First-principles data

Within PBEsol+D3, the zinc-blende aluminium arsenide(110) surface (#216) (8.1 Å film) is found to have an ionisation energy of 5.32 eV. As measured, AlAs (F-43m) has an ionisation energy of 6 eV.
A 2D slab of Bi3SbTe6 (#6) (1 layer) was studied in r2SCAN+D3(BJ), where its ionisation energy equals 5.41 eV.
A sheet of H2CdO2 was studied in r2SCAN meta-GGA, where its ionisation energy equals 4.45 eV.
the AlGaNAs(11-20) surface (#156) (7.0 Å film) was studied in r2SCAN meta-GGA, where its ionisation energy equals 5.09 eV.
the ordered Rb0.5K0.5Cl(11-20) surface (#166) (9.0 Å film) was studied in PBE0@PBE, where its ionisation energy equals 7.19 eV.
the TlSbPBr(11-20) surface (#160) (4.0 Å film) was studied in DFT (PBEsol), where its ionisation energy equals 4.70 eV.
The (100) surface of MgGeO3 (magnesium metagermanate) (#12) (6.2 Å film) was studied in DFT (PBEsol), where its ionisation energy equals 7.91 eV.
Within DFT (PBEsol), the (111) surface of cubic SrF2 (Fm-3m) (13.3 Å film) is found to have an ionisation energy of 7.74 eV. As measured, SrF2 (Fm-3m) has an ionisation energy of 10.96 eV (printed as work function, Fermi energy plus half the gap).
A sheet of Sb2Se3 (Pnma) (2 layers) was studied in PBE0@PBE, where its ionisation energy equals 5.59 eV. In the lab, Sb2Se3 (orthorhombic, Pbnm setting, Pnma) shows an ionisation energy of 5.13 eV ((100) face, XPS valence band edge and secondary electron cut-off).
Within HSEsol, the wurtzite gallium(III) antimonide(10-10) surface (14.9 Å film) is found to have an ionisation energy of 4.86 eV. Measurements on GaSb (F-43m) find an ionisation energy of 4.91 eV.
A 2D slab of As2Se3 (arsenic(III) selenide) (#12) (2 layers) was studied in PBE+D3(BJ), where its ionisation energy equals 5.12 eV.
Within DFT (PBE), the (100) surface of rutile SnO2 (P42/mnm) (14.5 Å film) is found to have an ionisation energy of 7.94 eV. In experiments on SnO2 (P42/mnm), the ionisation energy is 7.9 eV.
The (010) surface of demicheleite-(I) (BiSI) (Pnma) (8.3 Å film) was studied in HSE06@PBE, where its ionisation energy equals 6.60 eV. Experiment gives BiSI (Pnma) an ionisation energy of 6.1 eV (approximate; BiOI contamination observed on sample surface).
C substituting for N in a sheet of BN (1 in 16) was studied in r2SCAN meta-GGA, where its ionisation energy equals 5.81 eV.
the rock-salt zinc(II) oxide(001) surface (10.8 Å film) was studied in DFT (PBE), where its ionisation energy equals 5.18 eV. When ZnO (P63mc) is measured, the ionisation energy is 7.82 eV (photothreshold).
The (11-20) surface of MgZnSSe (P3m1) (4.0 Å film) was studied in DFT-LDA, where its ionisation energy equals 6.59 eV.
Within r2SCAN+D4, a 2D slab of ordered Sb2S1.5Te1.5 (#8) (3 layers) (remark: doubtful) is found to have an ionisation energy of 5.73 eV.
The (11-20) surface of GaBSb2 (R3m) (6.1 Å film) was studied in DFT (PBE), where its ionisation energy equals 4.03 eV.
Within WC, the SnAg2BaS4(010) surface (#23) (7.1 Å film) is found to have an ionisation energy of 5.77 eV.
The (010) surface of InGaAl2Sb4 (Cm) (11.0 Å film) was studied in DFT (PBEsol), where its ionisation energy equals 4.71 eV.
Within PBE+D3(BJ), a sheet of W2S3Se (Cm) (2 layers) (remark: doubtful) is found to have an ionisation energy of 5.51 eV.
the GeSi2N4(010) surface (#11) (7.4 Å film) was studied in PBE0@PBE, where its ionisation energy equals 7.11 eV.
The (100) surface of GaAl2PAs2 (Imm2) (8.0 Å film) was studied in RPBE+D3, where its ionisation energy equals 5.32 eV.
A 2D slab of ZrSSe (#156) (5 layers) was studied in PBE+D3(BJ) (remark: doubtful), where its ionisation energy equals 5.76 eV.
Within DFT-LDA, the (0001) surface of beta-Si3N4 (P63/m) (7.3 Å film) is found to have an ionisation energy of 6.00 eV.
Within HSEsol, a sheet of PtSnMoSe6 (R3) (1 layer) (remark: doubtful) is found to have an ionisation energy of 5.59 eV.
A 2D slab of Si3C5 (#8) (2 layers) was studied in DFT-LDA (remark: doubtful), where its ionisation energy equals 5.10 eV.
The (001) surface of scheelite-type strontium molybdate(VI) (6.1 Å film) was studied in DFT-LDA, where its ionisation energy equals 7.08 eV.
the Ga3PAsSb(100) surface (#44) (4.0 Å film) was studied in DFT (PBE), where its ionisation energy equals 4.79 eV.
A 2D slab of ordered AlTe0.5Se0.5 (#160) (1 layer) was studied in r2SCAN+rVV10 (remark: doubtful), where its ionisation energy equals 5.46 eV.
The (110) surface of NaLiCl2 (P4/mmm) (5.4 Å film) was studied in HSE06 hybrid DFT, where its ionisation energy equals 7.91 eV.
the SnPb2SeTe2(100) surface (#44) (8.9 Å film) was studied in revTPSS, where its ionisation energy equals 4.39 eV.